{"compound": "tetragonal NbZr8", "space_group": "#139", "method": "HSE06 hybrid DFT", "computed energy gap [eV]": 0.0}
{"compound": "tetragonal Co5Fe3Mn2", "space_group": "#123", "method": "AM05", "computed energy gap [eV]": 0.0}
{"compound": "tetragonal Hf2N", "space_group": "#136", "method": "r²SCAN-L", "computed energy gap [eV]": 0.0}
{"compound": "ferroelectric NbLiO3", "space_group": "#161", "method": "HSE06 hybrid DFT", "computed energy gap [eV]": 5.1, "experiment": "optical gap 3.72 eV (single crystal, nominally pure, congruent composition (Li-deficient), optical transmission edge)"}
{"compound": "rhombohedral InScSe3", "space_group": "#160", "method": "HSEsol", "computed energy gap [eV]": 1.7}
{"compound": "NbCo2Sb", "space_group": "Fm-3m", "method": "rMGGAC", "computed energy gap [eV]": 0.0}
{"compound": "tetragonal Ga2TeSe4", "space_group": "#87", "system": "uniaxial [001] strain of +1%", "method": "HSE06 hybrid DFT", "computed energy gap [eV]": 2.3}
{"compound": "monoclinic Tl3Ag5", "space_group": "#12", "method": "HSE06 hybrid DFT", "computed energy gap [eV]": 0.0}
{"compound": "FeSi-type RuSi", "system": "uniaxial [110] strain of +1.6%", "method": "r2SCAN meta-GGA", "computed energy gap [eV]": 0.2, "experiment": "unstrained RuSi (P213): band gap 0.31 eV (activated resistivity)"}
{"compound": "monoclinic TaAgO3", "space_group": "#12", "method": "rev-vdW-DF2", "computed energy gap [eV]": 1.6}
{"compound": "C7H8S", "space_group": "P21", "system": "+2.4% biaxial strain in the (010) plane", "method": "rVV10", "computed energy gap [eV]": 3.4}
{"compound": "monoclinic Hf2WSe3Te3", "space_group": "#8", "system": "under 4 GPa pressure", "method": "HISS", "computed energy gap [eV]": 0.0}
{"compound": "MgMn7S4Se4", "space_group": "P3m1", "system": "on the lattice of MgZn7S4Se4", "method": "HSE06 hybrid DFT", "computed energy gap [eV]": 1.5}
{"compound": "rock-salt YN", "space_group": "#225", "system": "-1.5% (111) biaxial strain", "method": "RS-DDH", "computed energy gap [eV]": 0.8, "experiment": "unstrained YN (Fm-3m): band gap 1.5 eV"}
{"compound": "monoclinic Zn4Ca2SrBaGe4", "space_group": "#12", "system": "using the BaSrCa2Zn4Sn4 cell parameters", "method": "DFT (PBEsol)", "computed energy gap [eV]": 0.0}
{"compound": "AlGa4NSb4", "space_group": "R3m", "method": "optB88-vdW", "computed energy gap [eV]": 0.0}
{"compound": "tetragonal Zn6AuMn", "space_group": "#123", "system": "ferromagnetic (110) sheets with alternating magnetization", "method": "r2SCAN meta-GGA", "computed energy gap [eV]": 0.0}
{"compound": "orthorhombic Ag4ZnMgSi2S8", "space_group": "#38", "method": "r2SCAN meta-GGA", "computed energy gap [eV]": 1.7}
{"compound": "calcium ferrite-type CaAl2O4", "space_group": "Pnma", "system": "+3% biaxial strain in the (001) plane, other dimensions held", "method": "r²SCANh", "computed energy gap [eV]": 6.5}
{"compound": "rhombohedral TiFeBiSrO6", "space_group": "#146", "method": "B1WC", "remark": "not the ground state", "computed energy gap [eV]": 2.8}
{"compound": "stillwellite-type SrBPO5", "space_group": "P3221", "method": "LC-ωPBE", "computed energy gap [eV]": 13.2}
{"compound": "cubic CuNaKRbF6", "space_group": "#216", "method": "DFT-LDA", "computed energy gap [eV]": 0.7}
{"compound": "rhombohedral Bi2Li4Ba", "space_group": "#166", "method": "HSE06 hybrid DFT", "computed energy gap [eV]": 0.9}
{"compound": "triclinic AlS2", "space_group": "#2", "method": "HSE12s", "computed energy gap [eV]": 2.5}
{"compound": "rhombohedral Sn2CdPb2S5", "space_group": "#166", "method": "HSE06 hybrid DFT", "computed energy gap [eV]": 0.7}
{"compound": "tetragonal PdRhAs", "space_group": "#129", "system": "uniaxial [100] strain of +1.6%", "method": "DFT-LDA", "computed energy gap [eV]": 0.0}
{"compound": "tetragonal ZrNH", "space_group": "#93", "method": "HSE06 hybrid DFT", "computed energy gap [eV]": 1.1}
{"compound": "tetragonal AlScMgTe4", "space_group": "#82", "system": "uniaxial [110] strain of -1%", "method": "DFT-LDA", "computed energy gap [eV]": 1.2}
{"compound": "monoclinic Ta2Se5", "space_group": "#15", "method": "evGW0@r²SCAN", "remark": "doubtful", "computed energy gap [eV]": 0.5}
{"compound": "orthorhombic Re2MoB4", "space_group": "#71", "method": "optB86b-vdW", "computed energy gap [eV]": 0.0}
{"compound": "tetragonal Bi2Au2O2SSe", "space_group": "#99", "method": "r2SCAN meta-GGA", "computed energy gap [eV]": 0.3}
{"compound": "Cd3Hg5O8", "space_group": "P1", "system": "at 8 GPa", "method": "DFT-LDA", "computed energy gap [eV]": 0.6}